First-principles data

compound; space group; case; method; average volume per atom [A^3/atom]; lab value
GaBAsSb; Pmm2; -; PBEsol; 20.2; -
rhombohedral As2Te3; -; (0001)-plane biaxial strain: +0.8%; BEEF-vdW; 30.1; unstrained As2Te3 (C2/m): volume = 28.45 Å³/atom (diffraction)
Ta2CN; P-3m1, #164; -; OFR2; 11.2; -
ScGaAl2N4; P3m1, #156; -; mBEEF; 11.6; -
Na2HgBi; Cmcm, #63; -; HISS; 29.0; -
Hf2SnS6; P-3m1, #164; at 0.5 GPa; r2SCAN+D3(BJ); 22.2; -
MgVO2; C2/m, #12; -1% uniaxial strain parallel to [100]; PBEsol; 9.2; -
Sr2AsCl; R-3m, #166; -; r2SCAN+rVV10; 30.6; -
BaSb; P-62m, #189; -; PET-OMat-S (machine-learned potential); 44.5; -
Cu2Al2SeS3; C2, #5; -; SevenNet-0 (machine-learned potential); 19.5; -
Ti2CN; Pmma, #51; -; rev-vdW-DF2; 9.8; -
CsICl2; P63/mmc; -; PET-OMAD-S (machine-learned potential); 50.9; CsICl2 (R-3m): volume = 35.27 Å³/atom (diffraction)
Zn2Al7; P-31m, #162; -; r²SCAN; 15.7; -
InGaS2; I4/mcm, #140; -; r²SCAN; 23.0; -
ZrSc2Pt3Pd3In3; Imm2, #44; (100)-plane biaxial strain: -2%; HISS; 17.1; -
Hf4NiAl; I422, #97; -; r²SCAN; 18.9; -